Calculated properties

Formula, Symmetry, System, observed, Method, Remark, Result
Mn₂SSe, P-6m2, +1% uniaxial strain along [1-100], -, LAK, -, largest single-site spin moment (m_max) 4.156 Bohr magnetons
scandium(III) nitride, P6₃mc, on the lattice of InN, "ScN (Fm-3m): highest zone-centre phonon = 340.7 cm⁻¹ (film, spectroscopic ellipsometry)", RPBE, without LO-TO splitting, highest-frequency Γ mode without LO–TO splitting 484 cm-1
GePbCSn, R3m, -, -, LDA, -, density of states N(E) averaged over approximately E_F ± 0.2 eV 0.212 states/eV per atom; ⟨v_F⟩ 4.997 10⁵ m/s
ScGa₅N₆, R3, on the lattice of Ga5AlN6, -, r²SCAN, -, average nearest-neighbour interatomic distance 1.924 Å; average Sc-site bond length (4 nearest neighbors) 2.043 Å
MnP-type iridium monosilicide, -, at 7.5 GPa, IrSi (Pnma) at ambient pressure: volume = 13.99 Å³/atom (diffraction), MACE-MPA-0 (machine-learned potential), -, volume per atom 13.8 Å³/atom
Al₂SrSe₄, Cccm, on the lattice of SrGa2Se4, -, vdW-DF-cx, -, calculated smallest valence-to-conduction band gap at the same k-point 3.043 eV
Ta4Ru2N3, C2/m, -, -, r²SCAN, -, a-axis length 5.189 Å; b-axis lattice constant 9.189 Å; lattice parameter c 4.817 Å; density ρ 14.00 g/cc; average nearest-neighbour interatomic distance 2.112 Å; lattice angle β of the conventional cell 90.08 deg
Pt3NiAl4, R3, "+1% biaxial strain in the (0001) plane, other dimensions held", -, r²SCAN, without LO-TO splitting, highest-frequency Γ mode without LO–TO splitting 356 cm-1